First-principles data

Within r²SCAN, tetragonal B2CGdPt2 (I4/mmm, tetragonal) is found to have a volume of 12.9 Å³ per atom.
rhombohedral bismuth zinc fluoride (BiZnF6) (R-3, rhombohedral) was studied in GGA-PBEsol, where its volume equals 16.9 Å³ per atom.
rhombohedral In4Ga2Bi3 intermetallic (R-3m, rhombohedral) was studied in r²SCAN, where its volume equals 27.6 Å³ per atom.
Within r²SCAN+rVV10, monoclinic manganese chromium fluoride (Mn2CrF6) (P2_1/c, monoclinic) is found to have a volume of 12.7 Å³ per atom.
monoclinic strontium lutetium tantalum oxide (Sr2LuTaO6) (C2/m, monoclinic) was studied in r²SCAN, where its volume equals 13.8 Å³ per atom.
orthorhombic rubidium gold arsenide (RbAu2As) (Pnma, orthorhombic) was studied in r²SCAN, where its volume equals 34.7 Å³ per atom.
Within r²SCAN, Bi2SiO5 (Aem2) is found to have a volume of 13.8 Å³ per atom.
Within r²SCAN, rhombohedral thallium tantalum sulfide (TlTaS3) (R3m, rhombohedral) is found to have a volume of 23.4 Å³ per atom. In the lab, TlTaS3 (Pnma) shows a volume of 22.97 Å³/atom (diffraction).
Within r²SCAN, rhombohedral Al2CGd3N3 (R3m, rhombohedral) is found to have a volume of 14.0 Å³ per atom.
Within r²SCAN, tetragonal sodium iridium silicide (NaIr2Si2) (I4/mmm, tetragonal) (NSP calculation) is found to have a volume of 16.2 Å³ per atom.
Within GGA-PBE, cubic YbPt3 intermetallic (Pm-3m, cubic) is found to have a volume of 17.3 Å³ per atom. Experiment gives it a volume of 16.39 Å³/atom (diffraction).
Within r²SCAN+rVV10, monoclinic potassium hexachlorotantalate(V) (KTaCl6) (C2/m, monoclinic) is found to have a volume of 28.8 Å³ per atom.
orthorhombic potassium manganese oxide (KMn3O6) (Cmcm, orthorhombic) was studied in r²SCAN+U, where its volume equals 14.2 Å³ per atom.
Within r²SCAN, tetragonal titanium vanadium aluminum silicide (TiVAl5Si) (P4/mmm, tetragonal) is found to have a volume of 14.7 Å³ per atom.
KCuSe (I4/m) was studied in r²SCAN, where its volume equals 25.0 Å³ per atom. When KCuSe (P63/mmc) is measured, the volume is 24.06 Å³/atom (diffraction).
cubic uranium vanadium fluoride (UVF6) (Fm-3m, cubic) was studied in r²SCAN+U, where its volume equals 19.2 Å³ per atom.
Within GGA-PBE, tetragonal lutetium indium hydride (Lu2InH) (I-4m2, tetragonal) is found to have a volume of 20.3 Å³ per atom.
Within HSEsol, defect chalcopyrite ZnGa2Se4 (I-4) is found to have a volume of 23.5 Å³ per atom.
Within r²SCAN, rhombohedral C4CoN3 (R-3c, rhombohedral) is found to have a volume of 10.8 Å³ per atom.
tetragonal IrIn4 intermetallic (I4/mmm, tetragonal) was studied in r²SCAN, where its volume equals 24.5 Å³ per atom.
Within GGA-PBE, KNaS (Pnma) is found to have a volume of 25.7 Å³ per atom.
monoclinic rubidium sodium lithium bromide (RbNaLi3Br5) (P2_1, monoclinic) was studied in GGA-PBE, where its volume equals 31.8 Å³ per atom.
triclinic calcium cobalt oxide (Ca2Co3O8) (P-1, triclinic) was studied in r²SCAN+U, where its volume equals 11.1 Å³ per atom.
orthorhombic titanium disilicide (TiSi2) (Pnma, orthorhombic) was studied in GGA-PBE, where its volume equals 14.6 Å³ per atom. When TiSi2 (Fddd) is measured, the volume is 14.14 Å³/atom (diffraction).